- Mg5MnS6 [C2/m], neutral Mg vacancy (site 2 of 3), 36-atom cell: HSEsol calculated largest eigenvalue gap in the neighborhood of the Fermi level 1.872 eV, calculated occupied-unoccupied gap 0.754 eV, cell spin magnetic moment 13 μB, largest local spin magnetic moment μ_spin 4.560 μB
- trirutile-type lithium hexafluorogermanate, point defect Pb_{Li}, on 1 of 8 sublattice sites: vdW-DF-cx calculated largest eigenvalue gap in the neighborhood of the Fermi level 2.629 eV, calculated occupied-unoccupied gap 0.467 eV
- BiCaO2I [No. 63]: HSE calculated largest eigenvalue gap in the neighborhood of the Fermi level 3.774 eV, calculated occupied-unoccupied gap 3.774 eV
- Ga2HgS2Se2 [No. 1], point defect v_{Hg}^{0}, periodic cell with 35 atoms: sX-LDA calculated largest eigenvalue gap in the neighborhood of the Fermi level 1.770 eV, calculated occupied-unoccupied gap 1.770 eV
- ZrSSe [No. 186]: r2SCAN+rVV10 calculated largest eigenvalue gap in the neighborhood of the Fermi level 0.985 eV, calculated occupied-unoccupied gap 0.985 eV [lab value: ZrSSe (P-3m1): band gap 1.46 eV (single crystal, n-type, approximate)]
- chalcopyrite zinc silicon phosphide [No. 122], point defect Sb_{Si}, on 1 of 8 sublattice sites: HSE calculated largest eigenvalue gap in the neighborhood of the Fermi level 1.409 eV, calculated occupied-unoccupied gap 0.000 eV [lab value: undoped ZnSiP2 (chalcopyrite, I-42d): band gap 2.15 eV (single crystal, 77 K, pseudodirect, lowest of three valence bands, polarized optical absorption)]
- ordered Cd0.5Hg0.5Te, two-dimensional crystal: HSE calculated largest eigenvalue gap in the neighborhood of the Fermi level 2.402 eV, calculated occupied-unoccupied gap 2.402 eV
- GaLaOS2 [No. 57]: HSE calculated largest eigenvalue gap in the neighborhood of the Fermi level 3.046 eV, calculated occupied-unoccupied gap 3.046 eV [lab value: band gap 3.0 eV (diffuse reflectance)]